Q: What does HSE06 give for the neutral Zn vacancy (VZn) (site 3 of 3) in ordered Mg0.5Zn0.5Se (Cm) (24-atom cell, from the pure elements) (remark: doubtful: it includes the strain energy of another functional's geometry)?
A: The formation energy is 4.3 eV.

Q: What does LDA give for Se-site Cl (ClSe) (site 2 of 8) in ordered PtSe1.6Te0.4 (P3m1) (1 in 32)?
A: The density of states within about 0.4 eV of the Fermi level is 0.352 states/eV per atom.

Q: What does HISS give for the (11-20) surface of Mg2NiO3 (P-3m1) (6.0 Å film)?
A: The ionization energy is 5.8 eV.

Task: estimate the r2SCAN result for a (100)-oriented PtPb2 surface (I4/mcm) (7.0 Å film).
Answer: work function 3.5 eV

Q: What does PBEsol give for Na2SnCl4 (Cmmm)?
A: The formation energy is -1.5 eV/atom.

Task: estimate the PBEsol result for V substituting for Hf in HfO2 (P42/nmc) (12.5% V).
Answer: calculated gap between filled and empty levels 0.000 eV

Q: What does TASK give for a neutral S vacancy (site 1 of 4) in KYGeS4 (P21) (28-atom cell)?
A: The calculated widest gap near the Fermi level is 3.074 eV and the calculated gap between filled and empty levels is 3.074 eV.
As measured, undoped KYGeS4 (P21) has a band gap of 3.15 eV.

Task: estimate the r²SCAN+rVV10 result for a (100)-oriented Mg2Sn2GeO8 surface (C2/m) (10.0 Å film).
Answer: electron affinity 3.4 eV